Simulation summary

PBE+D3(BJ) predicts that a neutral S interstitial in Al2SeS (R3m) (28-atom cell) has a computed maximum bandgap in the neighbourhood of the Fermi energy of 1.407 eV and a computed energy of the lowest unoccupied state relative to the highest occupied state of 1.407 eV.
DFT-LDA gives a neutral V$_{Cu}$ center in tetragonal copper oxide (Cu$_{2}$O) (P4$_{2}$/nnm) (under +0.8% of biaxial strain in the (001) plane, 24-atom cell) a computed maximum bandgap in the neighbourhood of the Fermi energy of 0.527 eV and a computed energy of the lowest unoccupied state relative to the highest occupied state of 0.000 eV. When undoped Cu2O (phase not stated) is measured, the band gap is 2.1 eV (direct, formed by oxidation in air at 1000-1030 C).
r2SCAN meta-GGA gives InAlP2 (P3m1) a computed maximum bandgap in the neighbourhood of the Fermi energy of 1.400 eV and a computed energy of the lowest unoccupied state relative to the highest occupied state of 1.400 eV. Experimentally, Al0.5In0.5P (alloy, F-43m) has a smallest direct gap of 2.61 eV (film, 6e+17 carriers per cm³, p-type cladding layer in laser structure, photoreflectance).
HSE06 hybrid DFT gives a Sc$_{Hf}$ center (site 2 of 2) in tetragonal ordered Hf$_{0.75}$Zr$_{0.25}$O$_{2}$ (P-42m) (1 in 6) a computed maximum bandgap in the neighbourhood of the Fermi energy of 5.599 eV, a computed energy of the lowest unoccupied state relative to the highest occupied state of 0.000 eV and a largest local magnetic moment (spin contribution) of 0.078 μ_B.
HSE06@PBE predicts that trigonal ordered Si$_{0.5}$Ge$_{0.5}$ (P3m1) has a computed maximum bandgap in the neighbourhood of the Fermi energy of 0.855 eV and a computed energy of the lowest unoccupied state relative to the highest occupied state of 0.855 eV. In experiments on Si0.5Ge0.5 (alloy, amorphous), the optical gap is 1.45 eV (film, hydrogenated a-Si,Ge:H, about 50 at.% Ge, glow discharge, Tauc plot).
WC predicts that a neutral Sn$_{Si}$ center (site 2 of 2) in triclinic Mg$_{4}$ZrSnSi$_{2}$N$_{8}$ (P1) (32-atom cell) has a computed maximum bandgap in the neighbourhood of the Fermi energy of 2.205 eV and a computed energy of the lowest unoccupied state relative to the highest occupied state of 2.205 eV.
HSE06@PBE predicts that a neutral S vacancy (site 4 of 6) in MoWS3Se (P3m1) (36-atom cell) has a computed maximum bandgap in the neighbourhood of the Fermi energy of 0.629 eV and a computed energy of the lowest unoccupied state relative to the highest occupied state of 0.629 eV.
HSE06@PBE predicts that an As$_{Sb}$ center in PbSb2O6-type CaSb$_{2}$O$_{6}$ (1 in 16) has a computed maximum bandgap in the neighbourhood of the Fermi energy of 4.803 eV and a computed energy of the lowest unoccupied state relative to the highest occupied state of 4.803 eV. As measured, undoped CaSb2O6 (P-31m) has a band gap of 5.0 eV (powder, optical).
mBJ gives Ga substituting for Ge (site 1 of 3) in Ge3SiO8 (Pmmm) (1 in 9) (remark: doubtful: the moment doesn't fit the electron count, so bands are partly filled on this k-mesh) a computed maximum bandgap in the neighbourhood of the Fermi energy of 4.089 eV and a computed energy of the lowest unoccupied state relative to the highest occupied state of 0.000 eV.
HSE06 hybrid DFT gives a Ti$_{In}$ center in orthorhombic indium antimonide (InSb) (Cmc2$_{1}$) (under +3.6% of biaxial strain in the (11-20) plane, 6.25% Ti) (remark: doubtful: the step to a band edge, which was taken from another method's bands, may not hold here) a computed maximum bandgap in the neighbourhood of the Fermi energy of 0.267 eV and a computed energy of the lowest unoccupied state relative to the highest occupied state of 0.051 eV. When undoped InSb (sphalerite, F-43m) is measured, the band gap is 0.17 eV (300 K, direct).
HSEsol gives orthorhombic SbSI (Pnma) a computed maximum bandgap in the neighbourhood of the Fermi energy of 2.095 eV and a computed energy of the lowest unoccupied state relative to the highest occupied state of 2.095 eV. As measured, it has a band gap of 1.88 eV.
DFT (PBE) predicts that a P$_{Se}$ center (next to 3 Sb) in a sheet of Bi$_{2}$Sb$_{4}$Se$_{6}$Te$_{3}$ (1 in 12) has a computed maximum bandgap in the neighbourhood of the Fermi energy of 0.776 eV and a computed energy of the lowest unoccupied state relative to the highest occupied state of 0.000 eV.
HSEsol gives a Cu$_{Mg}$ center in monoclinic MgSiO$_{3}$ (C2/m) (1 in 6) (remark: doubtful) a computed maximum bandgap in the neighbourhood of the Fermi energy of 3.934 eV. As measured, undoped MgSiO3 (enstatite, Pbca) has a band gap of 8.8 eV (300 K, normal-incidence specular reflectance).
DFT-LDA gives a neutral P-on-As antisite (site 1 of 2) in Ga2PAs (R3m) (32-atom cell) a computed maximum bandgap in the neighbourhood of the Fermi energy of 1.026 eV and a computed energy of the lowest unoccupied state relative to the highest occupied state of 1.026 eV. Experimentally, undoped GaP0.5As0.5 (alloy, F-43m) has a band gap of 2.05 eV.
DFT (PBEsol) predicts that a neutral Cu$_{Ta}$ center in sulvanite-type Cu$_{3}$TaSe$_{4}$ (32-atom cell) has a computed maximum bandgap in the neighbourhood of the Fermi energy of 1.087 eV and a computed energy of the lowest unoccupied state relative to the highest occupied state of 0.000 eV. When undoped Cu3TaSe4 (P-43m) is measured, the band gap is 2.43 eV (powder, optical absorption).
PBE+D3(BJ) gives a neutral V$_{P}$ center (site 2 of 4) in rhombohedral Al$_{7}$P$_{4}$As$_{3}$ (R3m) (42-atom cell) a computed maximum bandgap in the neighbourhood of the Fermi energy of 0.557 eV and a computed energy of the lowest unoccupied state relative to the highest occupied state of 0.000 eV.